First-principles data

compound  symmetry  case  experiment  method  result
monoclinic Pb6SeS5  C2/m  -  -  DFT-PBE  a 7.401 angstrom; length of lattice vector b 12.82 angstrom; unit-cell parameter c 7.402 angstrom; density 7.433 g/cm³; average nearest-neighbor distance 2.996 angstrom; conventional unit cell angle β 109.5 deg
rhombohedral ordered Sc0.5In0.25Al0.25N  R-3m  under biaxial strain of -1.2% in the (0001) plane  -  DFT-PBEsol  a 3.107 angstrom; unit-cell parameter c 30.54 angstrom; density 5.614 g/cm³; average nearest-neighbor distance 2.175 angstrom; min. N–1NN distance 2.117 angstrom; d_max from N to its first coordination shell 2.274 angstrom
cubic VZn3  Pm-3m  -  a = 3.848 Å (diffraction)  DFT-PBE  a 3.824 angstrom; density 7.337 g/cm³; average nearest-neighbor distance 2.704 angstrom
monoclinic InAl2N3  Cm  under biaxial strain of +1% in the (010) plane  -  DFT-PBEsol  a 17.10 angstrom; length of lattice vector b 3.211 angstrom; unit-cell parameter c 5.330 angstrom; density 4.784 g/cm³; average nearest-neighbor distance 1.935 angstrom; min. N–1NN distance 1.851 angstrom
orthorhombic SiC  Imm2  -  SiC (α (6H), P63mc): density = 3.2 g/cm³  DFT-PBE  a 3.027 angstrom; length of lattice vector b 3.107 angstrom; unit-cell parameter c 22.79 angstrom; density 3.107 g/cm³; average nearest-neighbor distance 1.854 angstrom; shortest interatomic distance involving Si 1.868 angstrom
HfPt6Si6  P6/mmm  at 10 GPa  -  DFT-PBEsol  a 5.357 angstrom; unit-cell parameter c 7.656 angstrom; density 13.25 g/cm³; average nearest-neighbor distance 2.460 angstrom; min. Hf–1NN distance 2.637 angstrom; d_max from Hf to its first coordination shell 2.637 angstrom
PbSiC2  R3m  -  -  DFT-PBEsol  a 3.388 angstrom; unit-cell parameter c 16.87 angstrom; density 7.702 g/cm³; average nearest-neighbor distance 1.969 angstrom
orthorhombic MnFeCo2  Imm2  under biaxial strain of +2.4% in the (001) plane  -  DFT-PBEsol  a 2.858 angstrom; length of lattice vector b 4.053 angstrom; unit-cell parameter c 7.898 angstrom; density 8.300 g/cm³; average nearest-neighbor distance 2.416 angstrom; min. Fe–1NN distance 2.400 angstrom
tetragonal Ba4ScSbTa2O12  P4/mmm  -  -  DFT-PBEsol  a 5.837 angstrom; unit-cell parameter c 8.373 angstrom; density 7.391 g/cm³; average nearest-neighbor distance 2.180 angstrom; min. Sc–1NN distance 2.009 angstrom; d_max from Sc to its first coordination shell 2.227 angstrom
SnSi2C3  Cm  +0.75% biaxial strain in the (001) plane  -  DFT-PBE  a 17.11 angstrom; length of lattice vector b 3.285 angstrom; unit-cell parameter c 5.670 angstrom; density 4.667 g/cm³; average nearest-neighbor distance 1.941 angstrom; min. Sn–1NN distance 2.101 angstrom
rhombohedral Ag5F3Cl2  R-3m  external pressure of 3 GPa  -  DFT (r2SCAN)  a 3.968 angstrom; unit-cell parameter c 34.53 angstrom; density 7.058 g/cm³; average nearest-neighbor distance 2.526 angstrom; average Ag-site bond length (6 nearest neighbors) 2.573 angstrom
zinc-blende CdTe  F-43m  +2% biaxial strain in the (111) plane  unstrained CdTe (cubic, F-43m): density = 5.86 g/cm³; unstrained CdTe (zincblende, F-43m): a = 6.48 Å (300 K)  DFT-PBEsol  a 6.522 angstrom; density 5.750 g/cm³; average nearest-neighbor distance 2.809 angstrom; min. Te–1NN distance 2.809 angstrom; d_max from Te to its first coordination shell 2.830 angstrom; relative change in the (111) interplanar spacing -1.613 %